Calculations on Cs3P (Fm-3m, no. 225) (at 2 GPa) with PBE+D3(BJ) yield a Poisson's ratio νH in the Hill approximation of 0.365.
With PBEsol, we obtain for cubic cesium tin trichloride (Pm-3m, no. 221) a Poisson's ratio νH in the Hill approximation of 0.324, a polycrystalline P-wave velocity of 3.373 km s⁻¹, a polycrystalline shear wave velocity of 1.723 km s⁻¹ and an elastic-constant Debye temperature TD of 177.8 K.
Calculations on rocksalt strontium sulfide (Fm-3m, no. 225) with PBEsol yield a Poisson's ratio νH in the Hill approximation of 0.233, a polycrystalline P-wave velocity of 5.167 km s⁻¹, a polycrystalline shear wave velocity of 3.049 km s⁻¹ and an elastic-constant Debye temperature TD of 336.5 K.
With r²SCAN+rVV10, we obtain for rocksalt yttrium nitride (Fm-3m, no. 225) a Poisson's ratio νH in the Hill approximation of 0.198, a polycrystalline P-wave velocity of 7.702 km s⁻¹, a polycrystalline shear wave velocity of 4.727 km s⁻¹ and an elastic-constant Debye temperature TD of 635.6 K.
With LDA, we obtain for rock-salt MgS (Fm-3m) a Poisson's ratio νH in the Hill approximation of 0.208, a polycrystalline P-wave velocity of 7.527 km s⁻¹, a polycrystalline shear wave velocity of 4.571 km s⁻¹ and an elastic-constant Debye temperature TD of 582.5 K.
Calculations on gamma-tin nitride with PBE yield a Poisson's ratio νH in the Hill approximation of 0.221, a Vickers hardness HV from an empirical formula of 14.14 GPa, a polycrystalline P-wave velocity of 6.111 km s⁻¹, a polycrystalline shear wave velocity of 3.659 km s⁻¹ and an elastic-constant Debye temperature TD of 500.4 K. In the lab, it shows a Vickers hardness of 11 GPa (γ, spinel).
With PBEsol, we obtain for cubic perovskite ScLaO3 (Pm-3m) a Poisson's ratio νH in the Hill approximation of 0.263, a polycrystalline P-wave velocity of 7.137 km s⁻¹, a polycrystalline shear wave velocity of 4.045 km s⁻¹ and an elastic-constant Debye temperature TD of 568.4 K.
Calculations on rocksalt mercury telluride (started as rocksalt) with MACE-MPA-0 (machine-learned potential) yield a Poisson's ratio νH in the Hill approximation of 0.360, a polycrystalline P-wave velocity of 2.623 km s⁻¹, a polycrystalline shear wave velocity of 1.228 km s⁻¹ and an elastic-constant Debye temperature TD of 133.2 K. Experiment gives HgTe (F-43m) a Poisson's ratio of 0.35 (290 K, Hill average from single-crystal stiffnesses) and a longitudinal speed of sound of 2.76 km/s (298 K). Experiment gives HgTe (zincblende, F-43m) a Debye temperature of 148 K (calorimetric, low-temperature limit).
Calculations on ZrRu3C (Pm-3m, no. 221) with optB86b-vdW yield a Poisson's ratio νH in the Hill approximation of 0.250, a polycrystalline P-wave velocity of 7.043 km s⁻¹, a polycrystalline shear wave velocity of 4.064 km s⁻¹ and an elastic-constant Debye temperature TD of 563.9 K.
With PBEsol+D3(BJ), we obtain for zincblende gallium antimonide a Poisson's ratio νH in the Hill approximation of 0.259, a Vickers hardness HV from an empirical formula of 4.937 GPa, a polycrystalline P-wave velocity of 4.176 km s⁻¹, a polycrystalline shear wave velocity of 2.383 km s⁻¹ and an elastic-constant Debye temperature TD of 260.9 K. Measurements on GaSb (F-43m) find a Poisson's ratio of 0.31 (zincblende), a Knoop hardness of 4.41 GPa, a longitudinal speed of sound of 4.26 km/s (298 K), a transverse speed of sound of 2.52 km/s and a Debye temperature of 265 K.
With PBE, we obtain for antiperovskite Yb3SnO (Pm-3m, no. 221) a Poisson's ratio νH in the Hill approximation of 0.166, a polycrystalline P-wave velocity of 3.640 km s⁻¹, a polycrystalline shear wave velocity of 2.305 km s⁻¹ and an elastic-constant Debye temperature TD of 271.6 K.
With PBE, we obtain for aluminum nitride (Fm-3m, no. 225) a Poisson's ratio νH in the Hill approximation of 0.168, a polycrystalline P-wave velocity of 11.55 km s⁻¹, a polycrystalline shear wave velocity of 7.297 km s⁻¹ and an elastic-constant Debye temperature TD of 1175 K. Experiment gives AlN (P63mc) a Poisson's ratio of 0.26 and a longitudinal speed of sound of 10.45 km/s (ceramic, sintered, 1-2% porosity, typical value). Experiment gives AlN (wurtzite, P63mc) a transverse speed of sound of 6333 m/s and a Debye temperature of 1150 K.
With PBE, we obtain for fluorite CdF2 (Fm-3m) a Poisson's ratio νH in the Hill approximation of 0.368, a polycrystalline P-wave velocity of 4.636 km s⁻¹, a polycrystalline shear wave velocity of 2.116 km s⁻¹ and an elastic-constant Debye temperature TD of 296.2 K. When it is measured, the Poisson's ratio is 0.358 (fluorite, 295 K, Hill average of single-crystal constants, ultrasonic pulse), the longitudinal speed of sound is 4.829 km/s (fluorite, 295 K, Hill average of single-crystal constants, ultrasonic pulse), the transverse speed of sound is 2.26 km/s (fluorite, 295 K, Hill average of single-crystal constants, ultrasonic pulse) and the Debye temperature is 328 K.
Calculations on B1 scandium arsenide with PBE yield a Poisson's ratio νH in the Hill approximation of 0.238, a polycrystalline P-wave velocity of 5.731 km s⁻¹, a polycrystalline shear wave velocity of 3.359 km s⁻¹ and an elastic-constant Debye temperature TD of 403.9 K.
Calculations on GaB3P4 (P-43m, no. 215) with AM05 yield a Poisson's ratio νH in the Hill approximation of 0.180, a Vickers hardness HV from an empirical formula of 16.91 GPa, a polycrystalline P-wave velocity of 9.163 km s⁻¹, a polycrystalline shear wave velocity of 5.722 km s⁻¹ and an elastic-constant Debye temperature TD of 784.0 K.
With PBEsol, we obtain for FePd3 (Pmmm) a Poisson's ratio νH in the Hill approximation of 0.341, a polycrystalline P-wave velocity of 5.133 km s⁻¹, a polycrystalline shear wave velocity of 2.520 km s⁻¹ and an elastic-constant Debye temperature TD of 350.0 K.